{"compound": "orthorhombic ordered Ta₀.₅Nb₀.₅P", "space_group": "Imm2, no. 44", "system": "+2.25% uniaxial strain parallel to [010]", "method": "PET-MAD-S 1.6 (machine-learned potential)", "strain energy [meV per atom]": 5.808, "uniaxial normal stress (compression negative) [GPa]": 5.250}
{"compound": "orthorhombic CuSbF₄", "space_group": "Cmmm, no. 65", "method": "SevenNet-l3i5 (machine-learned potential)", "remark": "without LO-TO splitting", "ω_max(Γ) [1/cm]": 371}
{"compound": "tetragonal titanium dioxide", "space_group": "P4₂/mnm, no. 136", "system": "same cell size and shape as SnO₂", "method": "HSE06", "calculated minimum direct band gap [eV]": 2.992, "observed": "unstrained TiO2 (rutile, P42/mnm): smallest direct gap = 3.2 eV"}
{"compound": "cubic NaHgH₃", "space_group": "Pm3̄m, no. 221", "method": "PBE", "remark": "doubtful: it includes the strain energy of another functional's geometry", "formation energy per atom [eV atom⁻¹]": 0.18}
{"compound": "Co2Pt5NiSi8", "space_group": "Cm", "method": "MACE-MPA-0 (machine-learned potential)", "remark": "without LO-TO splitting", "ω_max(Γ) [1/cm]": 400}
{"compound": "AlYO3", "space_group": "P3m1", "method": "PBE", "electron effective mass m* [m0]": 0.40}
{"compound": "hexagonal MgZn₂O₃", "space_group": "P6₃mc, no. 186", "method": "HSE06@PBE", "calculated minimum direct band gap [eV]": 3.184, "observed": "MgZn2O3 (alloy, P63mc): band gap = 3.99 eV (film, optical transmission)"}
{"compound": "hexagonal zinc telluride", "space_group": "P6₃mc, no. 186", "system": "under 2 GPa pressure", "method": "GW (G0W0 from PBE)", "calculated energy gap [eV]": 2.45, "observed": "ZnTe (P63mc): band gap = 2.3 eV (nanostructure, micro-photoluminescence of single nanowires at room temperature)"}